First-principles data

DFT (LDA) predicts that rhombohedral KRbSn₂O₃ in R-3m, no. 166 has an elastic constant C33 of 57.75 GPa, an elastic constant C44 of 17.41 GPa, a highest zone-centre vibration of the computed cell of 719.1 cm⁻¹, a Poisson's ratio (Hill average) of 0.205, a longitudinal speed of sound in a polycrystal of 3.788 km/s and a transverse speed of sound in a polycrystal of 2.307 km/s.

rVV10 gives a neutral In vacancy in InGaO3 in R32 (40-atom cell, from the pure elements) (remark: doubtful: it includes the strain energy of another functional's geometry) a formation energy of 7.51 eV.

DFT (PBEsol) predicts that Ir3NiPt2Cu3 in P31m has a magnetic moment of 0.07 μB per atom.

DFT (r2SCAN) predicts that the (110) surface of tetragonal LaVO4 in I41/amd (7.9 Å film) has a surface energy of 0.77 J/m².

DFT (r2SCAN) predicts that monoclinic In₆P₄SbAs in P2, no. 3 has a lattice constant a of 6.050 Å, a lattice constant b of 6.052 Å and a lattice constant c of 9.547 Å.

DFT (PBEsol) predicts that a neutral N antisite on the P site in trigonal Al₂NP in P3m1, no. 156 (36-atom cell) has a mean outward shift of the defect site's first shell of neighbours of -0.303 Å and a largest shift of a host atom of 0.385 Å.

revTPSS gives the (110) surface of MgCO3 in Pnma (9.4 Å film) an electron affinity of 2.47 eV.

mBJ gives tetragonal ordered BaHf₀.₂₅Ti₀.₂₅Zr₀.₅O₃ in I4/mmm, no. 139 (remark: doubtful) a hole mass (harmonic mean over directions) of 1.528 m_e.

PET-OMat-S (machine-learned potential) gives LaZn3Si2 in P6/mmm a volume of 18.6 Å³ per atom.

MACE-MPA-0 (machine-learned potential) predicts that orthorhombic RuB₂ in Pmmn, no. 59 has a volume of 8.9 Å³ per atom. In the lab, it shows a volume of 8.97 Å³/atom (diffraction).

DFT (PBE) predicts that the (110) surface of tetragonal SiS2 in I-42d (9.7 Å film) has an ionization energy of 6.71 eV.

PBE+D3(BJ) predicts that a vanadium-on-Ta substitution in trigonal TaMoSe₃Te in P3m1, no. 156 (1 in 4) has a spin polarisation near the Fermi level of -7.85 %, a net spin moment of the cell of 2.017 μB and a largest spin moment on one atom of 1.180 μB.